[PBE+SOC] indium gallium selenide (InGaSe₂), freestanding sheet (remark: doubtful): orientationally averaged effective hole mass (harmonic average) = 0.298 mₑ
[PET-OMat-S (machine-learned potential)] WO3 (Im-3): mean atomic volume = 14 Å³ per atom; vs measured: WO3 (P21/c): volume = 13.22 Å³/atom (diffraction)